{"formula": "La3Ta2N6", "sg": "I4/mmm, #139", "xc": "PBE", "shear elastic modulus [GPa]": 83, "modulus of elasticity in tension [GPa]": 212}
{"formula": "FePO4", "sg": "C2, #5", "xc": "r2SCAN+U", "max. atomic moment [Bohr magnetons]": 3.85, "saturation magnetic polarisation Js [T]": 0.00, "energy of the lowest non-ferromagnetic order relative to the ferromagnetic state [meV per magnetic atom]": -23, "experiment": "FePO4 (Pnma): ordered moment 4.15 μB (for Fe, at 2 K, by neutron diffraction, on a powder)"}